Simulation summary

Formula; Space group; System; Functional; Remark; Result; experiment
MgMn3Fe8O16; Pm; -; r2SCAN+U; -; "density ρ 4.83 g/cm3; E_compound − E_competing phases 6 meV/atom"; -
HgAuTeI; I212121; -; r2SCAN+rVV10; -; calculated lowest direct bandgap 1.88 eV; -
Co3O3(OH); Pm; -; r2SCAN+U; -; "density ρ 5.35 g/cm3; E_compound − E_competing phases 141 meV/atom"; -
SiO2; Cc; -; r²SCAN; -; "modulus of elasticity in shear 24 GPa; tensile modulus 52 GPa"; "SiO2 (amorphous): shear modulus = 31.3 GPa (293 K); SiO2 (amorphous, vitreous): Young's modulus = 73 GPa (298 K)"
CoPt3O6; Cmmm; -; r²SCAN; -; E_f -0.76 eV atom⁻¹; -
Cs2KMoCl6; Fm-3m; -; r2SCAN+U+rVV10; -; "maximum atomic magnetic moment μ_max 2.14 μB; magnetization 0.00 T; FM stabilisation energy against the most favourable competing order -2 meV per magnetic atom"; -
CuS; Pa-3; spin-paired calculation; GGA-PBE; -; E_f -0.09 eV atom⁻¹; CuS (P63/mmc): formation enthalpy = -53.1 kJ/mol (298 K)
CoFeO2(OH)2; Pm; -; r2SCAN+U; -; "maximum atomic magnetic moment μ_max 3.90 μB; magnetization 0.00 T; FM stabilisation energy against the most favourable competing order -20 meV per magnetic atom"; -
CsO2; Immm; -; r2SCAN+U; -; "maximum atomic magnetic moment μ_max 0.32 μB; magnetization 0.17 T; FM stabilisation energy against the most favourable competing order 2.6 meV per magnetic atom"; -
ThNiPb; F-43m; -; r²SCAN; -; calculated electronic band gap 0.50 eV; -
rock-salt KF; -; gap: G0W0; the Bethe-Salpeter equation (on r2SCAN's bands, from G0W0's gap); -; calculated excitation energy of the lowest bright exciton (using the G0W0 quasiparticle gap) 9.04 eV; -
GdScTa2B6; Pm; -; r²SCAN; -; "maximum atomic magnetic moment μ_max 7.05 μB; magnetization 0.00 T; absolute spin polarisation at the Fermi level 0.0 %; FM stabilisation energy against the most favourable competing order -6 meV per magnetic atom"; -
AsCl5; Pmmn; gap: HSE06; the Bethe-Salpeter equation (on r2SCAN's bands); -; "S_1 exciton binding energy (BSE) 1.626 eV; first bright exciton energy above S_1 791 meV; total oscillator strength of the lowest bright exciton 0.34 per nm³; first bright exciton's oscillator strength in its most strongly absorbed polarisation 1.0 per nm³; singlet–triplet energy gap ΔE_ST 314.2 meV"; -
K3Li4Fe2S6; C2/m; -; r²SCAN; -; E_f -1.29 eV atom⁻¹; -
GeS2Br6F6; P-1; -; r2SCAN+D4; -; E_compound − E_competing phases 69 meV/atom; -
CsHSO4·H2O; P21; -; r2SCAN+rVV10; -; mean atomic volume 12.8 Å³/atom; -
USbS; P4/nmm; -; GGA-PBEsol; -; "maximum atomic magnetic moment μ_max 2.08 μB; magnetization 0.45 T; absolute spin polarisation at the Fermi level 86 %; FM stabilisation energy against the most favourable competing order 6 meV per magnetic atom"; -
CdAl2S4; P-42c; -; r²SCAN; -; mean atomic volume 22.8 Å³/atom; CdAl2S4 (I-4): volume = 22.82 Å³/atom (diffraction)
CoPa2O6; I4/mmm; -; r2SCAN+U; -; magnetization M 0.00 Bohr magnetons per atom; -
MnIrO3; R-3; -; r2SCAN+U; -; E_f -1.34 eV atom⁻¹; -
NaSrFeF6; P212121; -; r²SCAN; the magnetic order is undecided; "maximum atomic magnetic moment μ_max 4.02 μB; magnetization 0.45 T; FM stabilisation energy against the most favourable competing order 0.0 meV per magnetic atom"; -
Ce2Mn2Cu6Zn9; R-3m; -; GGA-PBE; -; magnetization M 0.00 Bohr magnetons per atom; -
CsAuSe3; C2/c; gap: HSE06, wavelength: 589, thickness: 500; r2SCAN+rVV10 with independent particles and HSE06's gap; -; ion-clamped dielectric constant within the independent-particle approximation (IPA) 6.89; -
AgSc2AsTe2; P-3m1; -; r²SCAN; -; "modulus of elasticity in shear 24 GPa; tensile modulus 63 GPa"; -